LiNbO3-type ZnTiO3 in R3c by SCAN+rVV10 → theoretical largest Eg near the Fermi energy 3.295 eV, theoretical highest occupied to lowest unoccupied eigenvalue gap 3.295 eV [experimental value: ZnTiO3 (R-3): band gap 3.1 eV]
La2H2Cl3I in P3m1, S_Cl (site 2 of 3), 1 in every 12 substituted by r2SCAN+D3(BJ) → theoretical largest Eg near the Fermi energy 3.298 eV, theoretical highest occupied to lowest unoccupied eigenvalue gap 0.291 eV
Mg2SiO4 in P-3m1 by DSH → theoretical largest Eg near the Fermi energy 8.853 eV, theoretical highest occupied to lowest unoccupied eigenvalue gap 8.853 eV [experimental value: Mg2SiO4 (forsterite, Pnma): band gap 8.8 eV (298 K, approximate value)]
UB2O6, Be_B in a sheet, 1 in every 6 substituted by DFT-HSE06 → theoretical largest Eg near the Fermi energy 3.339 eV, total spin moment ms of the cell 1 μ_B, largest local magnetic moment (spin contribution) 0.432 μ_B
InMg2SbN4 in Pmn2_1, As_Sb, 1 in every 4 substituted by DFT-HSE06 → theoretical largest Eg near the Fermi energy 2.442 eV, theoretical highest occupied to lowest unoccupied eigenvalue gap 2.442 eV
TiAg2K2Se4 in C222, Ba_K, 1 in every 8 substituted by DFT-r2SCAN → theoretical largest Eg near the Fermi energy 1.274 eV, theoretical highest occupied to lowest unoccupied eigenvalue gap 0.127 eV
alpha-PbO2-type GeO2, Be_Ge, 1 in every 16 substituted by DFT-HSE06 → theoretical largest Eg near the Fermi energy 2.077 eV, total spin moment ms of the cell 2 μ_B, largest local magnetic moment (spin contribution) 0.476 μ_B [experimental value: undoped GeO2 (rutile, P42/mnm): band gap 4.68 eV (10 K, optical absorption)]
In2MnZr2S6 in C2/m by DFT-HSE06 (remark: not the ground state) → theoretical largest Eg near the Fermi energy 1.115 eV, theoretical highest occupied to lowest unoccupied eigenvalue gap 1.115 eV, largest local magnetic moment (spin contribution) 4.548 μ_B
SnAg2SrS3Se in P1, Bi_Sn, 1 in every 4 substituted by r2SCAN+D3(BJ)-ATM → theoretical largest Eg near the Fermi energy 0.504 eV, theoretical highest occupied to lowest unoccupied eigenvalue gap 0.000 eV
MnLiO2 in Fddd by WC → theoretical largest Eg near the Fermi energy 1.046 eV, theoretical highest occupied to lowest unoccupied eigenvalue gap 1.046 eV
Ga4BNP4 in R3m, Pb_Ga (site 4 of 4), 1 in every 12 substituted by PBE0 → theoretical largest Eg near the Fermi energy 1.207 eV, theoretical highest occupied to lowest unoccupied eigenvalue gap 0.824 eV, total spin moment ms of the cell 1 μ_B, largest local magnetic moment (spin contribution) 0.136 μ_B
Mg3S2Se in Immm, As_S, 1 in every 18 substituted by RS-DDH (remark: doubtful: the run may have ended in a false, metastable or unconverged electronic or spin state) → theoretical largest Eg near the Fermi energy 1.778 eV, theoretical highest occupied to lowest unoccupied eigenvalue gap 0.000 eV
hexagonal GaYO3 in P6_3cm by DFT-HSE06 → theoretical largest Eg near the Fermi energy 4.777 eV, theoretical highest occupied to lowest unoccupied eigenvalue gap 4.777 eV
VNbO5 in Pnma, Ru_V, 1 in every 4 substituted by r2SCAN+rVV10 → theoretical largest Eg near the Fermi energy 0.941 eV, theoretical highest occupied to lowest unoccupied eigenvalue gap 0.000 eV
AlGa2InAs4 in Amm2 by DFT-HSE06 → theoretical largest Eg near the Fermi energy 1.199 eV, theoretical highest occupied to lowest unoccupied eigenvalue gap 1.199 eV
MnLu2Se4 in I4_1/amd, Ti_Lu, 1 in every 8 substituted by DFT-HSE06 → theoretical largest Eg near the Fermi energy 1.736 eV, theoretical highest occupied to lowest unoccupied eigenvalue gap 1.736 eV, total spin moment ms of the cell 21 μ_B, largest local magnetic moment (spin contribution) 4.469 μ_B
RbC in Pnma, neutral H interstitial, 32-atom cell by DFT-PBEsol → theoretical largest Eg near the Fermi energy 2.255 eV, theoretical highest occupied to lowest unoccupied eigenvalue gap 0.580 eV
Mg3BN3 in P6_3/mmc, Ga_B, 1 in every 8 substituted by DFT-PBEsol → theoretical largest Eg near the Fermi energy 1.136 eV, theoretical highest occupied to lowest unoccupied eigenvalue gap 1.136 eV
Zn2ScSbO6 in R3 by DFT-HSE06 → theoretical largest Eg near the Fermi energy 4.519 eV, theoretical highest occupied to lowest unoccupied eigenvalue gap 4.519 eV
Ba4SbSe2Br in I4/mmm, P_Se, 1 in every 8 substituted by DFT-HSE06 → theoretical largest Eg near the Fermi energy 1.230 eV, theoretical highest occupied to lowest unoccupied eigenvalue gap 0.000 eV
PdRaO2 in Cmcm, Sr_Ra, dopant: Sr, 25% by DFT-HSE06 → theoretical largest Eg near the Fermi energy 2.603 eV, theoretical highest occupied to lowest unoccupied eigenvalue gap 2.603 eV
SnAg2Se3 in Cm, neutral v_Se (next to 3 Ag and 1 Sn), 36-atom supercell by PBE0-1/3 → theoretical largest Eg near the Fermi energy 2.286 eV, theoretical highest occupied to lowest unoccupied eigenvalue gap 2.286 eV [experimental value: undoped SnAg2Se3 (phase not stated): band gap 0.81 eV (293 K, photoelectric gap, photoconductivity)]
Ga2PAs in Pmc2_1, Al_Ga (site 4 of 4), dopant: Al, 12.5% by evGW@r2SCAN → theoretical largest Eg near the Fermi energy 1.756 eV, theoretical highest occupied to lowest unoccupied eigenvalue gap 1.756 eV [experimental value: undoped Ga2PAs (alloy, F-43m): band gap 2.0 eV (300 K)]
orthorhombic MgSiN2 in Pna2_1, Sn_Si, 1 in every 8 substituted by DFT-PBEsol (remark: doubtful: the cell isn't fully relaxed) → theoretical largest Eg near the Fermi energy 3.389 eV, theoretical highest occupied to lowest unoccupied eigenvalue gap 3.389 eV [experimental value: undoped MgSiN2 (wurtzite-type superstructure, orthorhombic, Pna21): band gap 5.6 eV (powder, X-ray absorption and emission spectroscopy)]